Simulation summary

rev-vdW-DF2 gives Ti<sub>2</sub>Nb<sub>2</sub>CoRu<sub>3</sub> (space group No. 69) (remark: doubtful) a D(E) averaged from about 0.2 eV below to about 0.2 eV above E<sub>F</sub> of 1.153 states/eV per atom. PET-MAD-S 1.6 (machine-learned potential) gives VW<sub>3</sub>Ge<sub>2</sub>Si<sub>6</sub> (space group No. 8) a mean atomic volume of 13.6 Å³/atom. PET-OMat-S (machine-learned potential) predicts that TiWO5 (space group Amm2) (-3.6% biaxial strain in the (001) plane, other dimensions held) has a strain energy of 66.95 meV per atom and a direction-averaged in-plane stress σ<sub>ip</sub> (positive for tension) of -24.11 GPa. GGA-PBEsol predicts that LiRhPtBi (space group No. 216) has a heat of formation of -0.22 eV atom⁻¹. GGA-PBE gives SnSi<sub>5</sub>C<sub>6</sub> (space group No. 156) (+1% axial strain in the [0001] direction) a computed VBM–CBM gap of 0.89 eV. r²SCAN predicts that CsFeNiF<sub>5</sub> (space group No. 74) has a maximum atom-resolved spin moment of 3.690 Bohr magnetons. GGA-PBEsol gives ScBiFe2O6 (space group C2/m) a D(E) averaged from about 0.2 eV below to about 0.2 eV above E<sub>F</sub> of 0.548 states/eV per atom, a spin polarization near the Fermi level of -50.00 % and a maximum atom-resolved spin moment of 1.805 Bohr magnetons. LAK gives NaLaHfZrO<sub>6</sub> (space group No. 216) (keeping the NaLaHfTiO<sub>6</sub> lattice) (remark: doubtful) a directionally averaged hole effective mass (harmonic mean) of 1.407 mₑ. r2SCAN+rVV10 gives Bi<sub>3</sub>Se<sub>4</sub> (space group No. 166) a mean atomic volume of 29.1 Å³/atom. Experiment gives Bi3Se4 (R-3m) a volume of 29.67 Å³/atom (diffraction). GGA-PBE predicts that ScInGa<sub>2</sub>S<sub>6</sub> (space group No. 164) has a computed minimum vertical band gap of 0.335 eV. GFN1-xTB (tight binding) predicts that PbSi<sub>4</sub>C<sub>5</sub> (space group No. 160) has a directionally averaged hole effective mass (harmonic mean) of 1.454 mₑ. GGA-PBE gives Mn<sub>4</sub>Sn<sub>2</sub>CN (space group No. 164) (remark: doubtful: it includes the strain energy of another functional's geometry) a heat of formation of 0.00 eV atom⁻¹. r²SCAN gives ThCu<sub>2</sub>H<sub>2</sub> (space group No. 191) a mean atomic volume of 12.3 Å³/atom. GGA-PBEsol predicts that Al<sub>2</sub>Te<sub>3</sub> (aluminium telluride) (space group No. 169) (pressurized to 2 GPa) has a computed VBM–CBM gap of 0.88 eV. In experiments on Al2Te3 (phase not stated) at ambient pressure, the band gap is 2.5 eV. HSE06@PBE gives HfZrSe<sub>4</sub> (space group No. 12) (biaxially strained by +1% in the (100) plane) (remark: doubtful: the step to a band edge, which was taken from another method's bands, may not hold here) a computed VBM–CBM gap of 0.95 eV. PBEsol+D3(BJ)-ATM predicts that fluorite thoria (biaxially strained by +1% in the (001) plane) (remark: doubtful) has a m<sub>e</sub>* of 1.43 mₑ. GGA-PBEsol predicts that LaScNb<sub>2</sub>O<sub>8</sub> (space group No. 82) has a heat of formation of -3.17 eV atom⁻¹. TPSS gives Zr<sub>3</sub>SnO<sub>8</sub> (space group No. 148) a computed VBM–CBM gap of 3.50 eV. GGA-PBEsol gives ZnIn2Te4 (space group I-4) (remark: doubtful) a one-third of the trace of the high-frequency dielectric tensor of 11.11 and a directionally averaged long-wavelength refractive index of 3.332. SevenNet-l3i5 (machine-learned potential) gives RuIrGeSi (space group No. 99) (biaxially strained by +1% in the (001) plane) a mean atomic volume of 14.0 Å³/atom. SevenNet-0 (machine-learned potential) predicts that ScNbO<sub>4</sub> (scandium niobate) (space group No. 65) has a G<sub>VRH</sub> of 75.66 GPa, a modulus of elasticity (Hill average) of 198.8 GPa, a ν<sub>VRH</sub> of 0.314, a longitudinal sound speed in the polycrystalline material of 7.843 km/s, a polycrystalline shear wave velocity of 4.088 km/s and an elastic Debye temperature θ<sub>D</sub> of 589.3 K. GGA-PBEsol predicts that orthorhombic PVO<sub>4</sub> (space group No. 63) (biaxially strained by -2.25% in the (001) plane) has a magnetic moment of 0.33 μ_B/atom. GGA-PBE gives Fe<sub>3</sub>Ni<sub>4</sub>Hg (space group No. 47) (biaxially strained by +1.6% in the (001) plane) a D(E) averaged from about 0.2 eV below to about 0.2 eV above E<sub>F</sub> of 0.806 states/eV per atom, a spin polarization near the Fermi level of -56.36 %, a maximum atom-resolved spin moment of 2.809 Bohr magnetons, a strain energy of 2.939 meV per atom and a direction-averaged in-plane stress σ<sub>ip</sub> (positive for tension) of 2.434 GPa. LDA gives GaAlP<sub>2</sub> (space group No. 115) (-1.5% axial strain in the [100] direction) a mean atomic volume of 19.9 Å³/atom.